Calculated properties

Within PBEsol, a 2D sheet of GeSeTe (-0.5% in-plane biaxial strain) is found to have an electronic DOS in a window of about ±0.2 eV centered on the Fermi energy of 0.614 states/eV per atom, an energy difference ΔE with respect to the unstrained lattice of 0.778 meV/atom and an avg. in-plane σ2D (tension > 0) of -0.420 N/m.
Within sX-LDA, Cd2InSbO6 (space group R3) (ε_[0001] = +1.5%, uniaxial) is found to have a calculated smallest valence-to-conduction band gap at the same k-point of 2.189 eV.
Within r2SCAN+D3(BJ), C10H6O6 (space group C2/c) (remark: doubtful) is found to have a lattice parameter c of 10.07 Å and a shortest O–neighbor distance in the first coordination shell of 1.010 Å. When it is measured, a = 13.226, b = 6.747, c = 10.358 Å (296 K, X-ray diffraction, on the paper's own axes).
Hf2FeIr3 (space group Cmmm) (ε_[001] = +1.5%, uniaxial) was studied in r2SCAN, where its electronic DOS in a window of about ±0.2 eV centered on the Fermi energy equals 0.542 states/eV per atom, its near-EF spin polarization equals -28.70 % and its highest spin magnetic moment among all atomic sites equals 2.620 μB.